La2Si2O7 [No. 227], ε_[001] = -0.8%, uniaxial by r2SCAN+rVV10 => volume per atom 11.2 Å³ per atom [measured: unstrained La2Si2O7 (P-1): volume 13.17 Å³/atom (diffraction)]
In3NSb2 [No. 156] by PET-MAD-S 1.6 (machine-learned potential) => volume per atom 27.8 Å³ per atom
LaCuOSe [No. 129], under biaxial strain of +1% in the (110) plane by MACE-MPA-0 (machine-learned potential) => volume per atom 18.6 Å³ per atom [measured: unstrained LaCuOSe (P4/nmm): volume 18.19 Å³/atom (diffraction)]
Tl [P63/mmc], at 4.5 GPa by SevenNet-l3i5 (machine-learned potential) => volume per atom 27.5 Å³ per atom [measured: Tl (P63/mmc) at ambient pressure: volume 28.04 Å³/atom (5 K, diffraction)]
ordered MnZr0.5Ti0.5O3 [No. 146], under biaxial strain of +0.75% in the (0001) plane by SevenNet-0 (machine-learned potential) => volume per atom 12.1 Å³ per atom
potassium lanthanum titanium oxide KLaTi2O6 [No. 38], P = 8 GPa by r2SCAN => volume per atom 11.5 Å³ per atom
GaAl3PSb2As [Pm] by PBEsol => volume per atom 25.0 Å³ per atom
MnP-type PdGe [No. 62], ε_[001] = -1.5%, uniaxial by PET-OMAD-S (machine-learned potential) => volume per atom 15.7 Å³ per atom [measured: unstrained PdGe (Pnma): volume 15.75 Å³/atom (diffraction)]